Computed values

| Formula | Symmetry | System | experiment | Method | Calculated band gap [eV] |
|---|---|---|---|---|---|
| In₂Pt | - | film with its surfaces parallel to the (101) planes, ≈11 Å thick, In → Al substitution at the outermost In sites | - | rev-vdW-DF2 | 0.00 |
| AgBa₅(101) | P4/mmm | film thickness 8.1 Å | - | DFT-r2SCAN | 0.00 |
| Cd₃Se₂Te | Cc | - | - | DFT-HSE06 | 1.43 |
| BaAu | Pnma | (100) surface, 4.1 Å film | - | rMS-RPBEl | 0.00 |
| ordered GaP₀.₈Sb₀.₂(100) | I4̄ | film thickness 13.2 Å | - | DFT-PBEsol | 1.00 |
| Co2NiAl5 | I4mm | (100) surface, 5.9 Å film | - | DFT-r2SCAN | 0.00 |
| Ag3PSe4 | Pmn21 | - | - | DFT-HSE06 | 1.46 |
| La2Rh | - | (11-20) film, about 8 Å thick, with Y for the outermost La | - | DFT-HSE06 | 0.00 |
| AsIn₃P₂ | Cc | - | - | DFT-HSE06 | 1.06 |
| CoRuSc₂ | Fm3̄m | - | - | HSE12s | 0.00 |
| S₃Sr(100) | P4̄2₁m | film thickness 6.7 Å | - | GW (G₀W₀@r²SCAN) | 3.75 |
| Ga₃Nb₅(101) | I4/mcm | film thickness 4.5 Å | bulk Ga3Nb5 (tetragonal, I4/mcm): band gap 0 eV (a metal, no gap) | DFT-PBEsol | 0.00 |
| ordered Mg₀.₅Hg₀.₅O(001) | C2/c | film thickness 8.0 Å | - | DFT-HSE06 | 3.73 |
| ordered PbSe₀.₅Te₀.₅ | P2/m | - | PbSe0.5Te0.5 (alloy, Fm-3m): band gap 0.3 eV (300 K, optical gap) | DFT (LDA) | 0.32 |
| NbPt₃(100) | Pmmn | film thickness 9.1 Å | - | DFT-HSE06 | 0.00 |
| Ag3Sn | P63/mmc | - | Ag3Sn (Pmmn): band gap 0 eV (a metal, no gap) | r²SCAN+rVV10 | 0.00 |
| Nb3MoRu2 | - | (010) film, about 13 Å thick ({110} on the underlying cubic axes) | - | DFT-HSE06 | 0.00 |
| CuRhSnTi(110) | F4̄3m | film thickness 6.6 Å | - | DFT-PBEsol | 0.00 |
| Fe₆NiPt₅(001) | Immm | film thickness 5.6 Å | - | DFT-r2SCAN | 0.00 |
| AuNb(100) | Cmme | film thickness 5.4 Å | - | HSEsol+SOC | 0.00 |
| LuPd2Si | Pnma | (100) surface, 3.6 Å film | - | DFT-HSE06 | 0.00 |
| HfPt₇(100) | I4/mmm | film thickness 7.9 Å | - | DFT-HSE06 | 0.00 |
| Hf6SnC | R-3 | (11-20) surface, 12.7 Å film | - | DFT-r2SCAN | 0.00 |
| F₆LiV(100) | C2/m | film thickness 11.3 Å | - | HISS | 5.48 |
| tetragonal OSZr | P4/nmm | - | - | rev-vdW-DF2 | 0.78 |
| AgSc₄Zn₅ | P4/mmm | - | - | HSEsol | 0.00 |
| BaSSe | Cmcm | - | - | HSE06+D3 | 1.95 |
| Ti2Pt2Co3Cu | Pm | - | - | DFT-r2SCAN | 0.00 |
| ordered ZnSe₀.₂Te₀.₈ | I4̄ | - | - | DFT-HSE06 | 2.20 |
| CrIr₂Zn(110) | P4/mmm | film thickness 3.8 Å | - | DFT-HSE06 | 0.00 |
| GaPdRu₂Sc₄ | R3̄m | - | - | DFT-HSE06 | 0.00 |
| BeSSe₂Zn₂(100) | Imm2 | film thickness 3.8 Å | - | sX-LDA | 3.53 |